[DFT (r2SCAN)] rhombohedral O13Ti8 (R-3): volume per atom = 11.5 Å³/atom
[r2SCAN+rVV10] Be2Ge2As3P (C2): volume per atom = 19.0 Å³/atom
[DFT (r2SCAN)] B19 CdMg: volume per atom = 20.9 Å³/atom [measured: volume 21.31 Å³/atom (diffraction)]
[DFT (r2SCAN)] trigonal Ga2Mg2S2Se3 (P-3m1): volume per atom = 22.5 Å³/atom
[DFT-LDA] cubic PrSn3 (Pm-3m): volume per atom = 25.6 Å³/atom [measured: volume 26.37 Å³/atom (diffraction)]
[DFT (r2SCAN)] tetragonal Fe3NbNi12 (P4/mmm): volume per atom = 11.2 Å³/atom
[DFT (r2SCAN)] Mg17GaAl11 (Cm): volume per atom = 19.7 Å³/atom
[r2SCAN+rVV10] triclinic Mo7OsSe16 (P1), no spin: volume per atom = 20.7 Å³/atom
[hybrid DFT (HSE06)] MoO(SO4) (P4/n): volume per atom = 11.4 Å³/atom
[DFT (r2SCAN)] trigonal AlCu2GaO4 (P-3m1): volume per atom = 10.4 Å³/atom
[r2SCAN+U] cubic MgMo2O4 (Fd-3m): volume per atom = 12.1 Å³/atom
[hybrid DFT (HSE06)] monoclinic AgLi23Nb8O32 (Cm): volume per atom = 9.5 Å³/atom
[r2SCANh] tetragonal Hg4Se3Te (I-42m): volume per atom = 30.7 Å³/atom
[DFT (r2SCAN)] rhombohedral Hf3N8Zr5 (R-3m): volume per atom = 11.9 Å³/atom
[DFT (r2SCAN)] orthorhombic NiSi3Sm (Cmmm): volume per atom = 16.7 Å³/atom
[DFT (r2SCAN)] orthorhombic Co2Y2Zr (Immm): volume per atom = 20.7 Å³/atom
[HSEsol] Mg8Cd7ZnSe8S8 (Cm): volume per atom = 24.8 Å³/atom
[DFT (r2SCAN)] hexagonal Ge2KNi3 (P63/mmc): volume per atom = 17.8 Å³/atom
[DFT (r2SCAN)] monoclinic Hf5N6Sc (C2/m): volume per atom = 11.5 Å³/atom
[r2SCAN+U] hollandite-type MnO2: volume per atom = 11.3 Å³/atom [measured: volume 11.43 Å³/atom (diffraction)]
[HSEsol] tetragonal Ag16Be7CdSi8Te32 (I-4): volume per atom = 27.5 Å³/atom
[DFT (r2SCAN)] hexagonal AsLaNi (P63/mmc): volume per atom = 20.6 Å³/atom
[hybrid DFT (HSE06)] monoclinic F4NiSn (C2/c): volume per atom = 13.5 Å³/atom
[hybrid DFT (HSE06)] Lu2Te4O11 (C2/c): volume per atom = 14.3 Å³/atom [measured: volume 13.98 Å³/atom (293 K, diffraction)]